First-principles data

BaCuCrAs2 (I-4m2), (100) surface, 6.1 Å film
functional: WC
remark: doubtful: it includes the strain energy of another functional's geometry
E_surf: 1.1 J/m²

trigonal mercury dibromide (P-3m1, no. 164), sheet, thickness 1 layer
functional: LDA
calculated smallest valence-to-conduction band gap at the same k-point: 2.042 eV
observed: bulk HgBr2 (Cmc21): band gap = 3.6 eV (diffuse reflectance)